Task: estimate the GGA-PBE result for Ti₂CaBaO₆ in I4mm, no. 107 (remark: doubtful).
Answer: mean electron effective mass 0.77 electron masses

Q: What does HSE give for SnO₂ in P6₂22, no. 180?
A: The computed band gap is 3.5 eV.
Experiment gives SnO2 (rutile, P42/mnm) a band gap of 3.8 eV (powder, UV-vis-NIR diffuse reflectance).